Computed values

LiNbO3-type zinc metatitanate
functional: HSE06 hybrid DFT
calculated E<sub>g</sub>: 4.7 eV
experimental value: ZnTiO3 (R-3): band gap = 3.06 eV

ThTi2O6 in C2/m
functional: HSE06 hybrid DFT
calculated E<sub>g</sub>: 4.7 eV

AgCNTe in R3m
functional: HSE06 hybrid DFT
calculated E<sub>g</sub>: 2.7 eV

Ba<sub>4</sub>Bi<sub>2</sub>I in I-42d
functional: r2SCAN+rVV10
calculated E<sub>g</sub>: 0.0 eV

Zn3Cr3O8 in R-3m
functional: r2SCAN+U
calculated E<sub>g</sub>: 0.0 eV

CsNdZnTe<sub>3</sub> in Cmcm
functional: HSE06 hybrid DFT
remark: 4f levels left out
calculated E<sub>g</sub>: 2.1 eV

Ga<sub>2</sub>Si<sub>2</sub>O<sub>7</sub> in P2<sub>1</sub>/c
functional: G0W0 with spin-orbit coupling
calculated E<sub>g</sub>: 7.1 eV

Er<sub>2</sub>Fe<sub>3</sub>Ga in R-3m
functional: r2SCAN meta-GGA
remark: 4f levels left out
calculated E<sub>g</sub>: 0.0 eV

ilmenite-type calcium tin oxide
functional: HSE06 hybrid DFT
calculated E<sub>g</sub>: 4.6 eV
experimental value: band gap = 4.4 eV (powder, optical absorption)

ZnAlPSe in R3m
functional: HSEsol
calculated E<sub>g</sub>: 2.8 eV

BaAu<sub>2</sub>SiSe<sub>4</sub> in C222<sub>1</sub>
functional: HSE06 hybrid DFT
calculated E<sub>g</sub>: 1.6 eV

PrY<sub>3</sub>S<sub>6</sub> in P2<sub>1</sub>/m
functional: HSE06 hybrid DFT
remark: 4f levels left out
calculated E<sub>g</sub>: 1.8 eV

Sc<sub>3</sub>GaO<sub>6</sub> in R-3
functional: HSE06 hybrid DFT
calculated E<sub>g</sub>: 6.3 eV

Al<sub>2</sub>Si<sub>2</sub>O<sub>7</sub> in C2/c
functional: GW (G0W0@r2SCAN)
calculated E<sub>g</sub>: 8.8 eV

strontium scandate in Cmcm
functional: r2SCAN meta-GGA
calculated E<sub>g</sub>: 3.3 eV

Cu<sub>2</sub>InAlS<sub>4</sub> in I-42m
functional: r2SCAN meta-GGA
calculated E<sub>g</sub>: 0.9 eV

Ti<sub>4</sub>C<sub>3</sub>S in P6<sub>3</sub>/mmc
functional: r2SCAN meta-GGA
calculated E<sub>g</sub>: 0.0 eV

CdZn<sub>3</sub>Se<sub>4</sub> in I-42m
functional: r2SCAN meta-GGA
calculated E<sub>g</sub>: 1.6 eV
experimental value: CdZn3Se4 (alloy, F-43m): band gap = 2.46 eV (film, 15 K, photoluminescence)

barium magnesium fluoride in Cmc2<sub>1</sub>
functional: DD-r2SCANH with spin-orbit coupling
calculated E<sub>g</sub>: 12.6 eV
experimental value: optical gap = 9.5 eV (absorption onset from transmission and excitation spectra)

Hg<sub>2</sub>ZnSe<sub>3</sub> in Cc
functional: HSE06 hybrid DFT
calculated E<sub>g</sub>: 0.6 eV

cesium aluminate in Fd-3m, no spin
functional: r2SCAN meta-GGA
calculated E<sub>g</sub>: 5.3 eV

orthorhombic strontium stannate in Pnma
functional: HSE06 hybrid DFT
calculated E<sub>g</sub>: 3.6 eV
experimental value: band gap = 4.0 eV (approximate value)

In<sub>2</sub>Te<sub>2</sub>S in Cc
functional: r2SCAN+rVV10
calculated E<sub>g</sub>: 1.5 eV

LiCaAlN2 in P21/c
functional: HSE06 hybrid DFT
calculated E<sub>g</sub>: 4.0 eV